CaAg2GeSi in I4mm by PBEsol -> bulk modulus K 84 GPa
ZnV2O6 in Amm2 by SevenNet-l3i5+D3(BJ) (machine-learned potential) -> bulk modulus K 59 GPa [measured: ZnV2O6 (monoclinic ambient phase, C2/m): bulk modulus = 129 GPa (300 K, high-pressure synchrotron powder XRD)]
Zr6InGa in Pm-3 by PBEsol -> bulk modulus K 107 GPa
monoclinic Sr2CaPt3Si6 in No. 12 by PBEsol -> bulk modulus K 88 GPa